{"compound": "Co₄Ge₄TiV₃", "space_group": "Pm", "method": "r2SCAN meta-GGA", "mean bond length between the Ti site and its 15 nearest neighbours [Å]": 2.838}
{"compound": "Sr2HfTiO6", "space_group": "P4/mmm", "method": "WC", "mean atomic volume [A^3/atom]": 13}
{"compound": "ordered Sn₀.₂₅Ge₀.₅Si₀.₂₅C", "space_group": "Ama2", "method": "r2SCAN meta-GGA", "computed bandgap energy [eV]": 1.6}
{"compound": "Ni₅Ti", "space_group": "Cmmm", "system": "under biaxial strain of +1.5% in the (001) plane", "method": "r2SCAN meta-GGA", "mean atomic volume [A^3/atom]": 11}
{"compound": "CGe₆Si₆Zr", "space_group": "R3m", "method": "r2SCAN meta-GGA", "mean atomic volume [A^3/atom]": 20}
{"compound": "Ta₇W", "space_group": "C2/m", "system": "shear strain of +6.75% between the [010] and [001] directions", "method": "EAM (force field)", "strain energy per atom [meV/atom]": 23.34, "stress in shear [GPa]": 6.302}
{"compound": "ordered In₀.₂Al₀.₈P₀.₈As₀.₂", "space_group": "Imm2", "method": "SevenNet-l3i5 (machine-learned potential)", "elastic Debye temperature θD [K]": 400.8}
{"compound": "Ge₃Mg₂O₆Zn", "space_group": "Pm", "system": "at the lattice parameters of Mg₂Sn₃ZnO₆", "method": "HSE06 hybrid DFT", "energy at which optical absorption first reaches 10 per micrometre [eV]": 3.309, "reflectance (589 nm) [%]": 15.12, "index of refraction at 589 nm": 2.272, "optical extinction coefficient at a wavelength of 589 nm": 0.003, "index of refraction at 193 nm": 1.997, "optical extinction coefficient at a wavelength of 193 nm": 0.963}
{"compound": "L12 Pt₃Sn", "method": "PET-OMat-S (machine-learned potential)", "mean atomic volume [A^3/atom]": 17, "expt.": "volume = 16.00 Å³/atom (diffraction)"}
{"compound": "RbKCl2F12", "space_group": "R-3", "system": "+1% biaxial strain in the (11-20) plane", "method": "PET-OMat-S (machine-learned potential)", "mean atomic volume [A^3/atom]": 16}
{"compound": "SrFe2Se6", "space_group": "P-31m", "method": "optB86b-vdW+SOC", "net magnetic moment μ [μB/atom]": 0.2}
{"compound": "Sb₂ZnZr₆", "space_group": "P-62m", "method": "PET-OMat-S (machine-learned potential)", "bulk modulus B0 [GPa]": 106}
{"compound": "Rh5Pd2Zn", "space_group": "I4/mmm", "method": "optPBE-vdW", "DOS near EF (about ±0.2 eV) [states/eV per atom]": 1.450}
{"compound": "Au₂GaMg₂", "space_group": "Fdd2", "method": "r2SCAN+D4", "remark": "doubtful: it includes the strain energy of another functional's geometry", "total-energy difference E − E_Immm [meV/atom]": 28.93}
{"compound": "Bi₃O₂S₄Sb", "space_group": "Cm", "system": "under 1.5 GPa", "method": "DFT (PBEsol)", "hole effective mass (harmonic mean over directions) [m₀]": 1.637}
{"compound": "C₄SiTa₂Zr", "space_group": "R3m", "method": "r2SCAN meta-GGA", "DOS near EF (about ±0.2 eV) [states/eV per atom]": 0.188}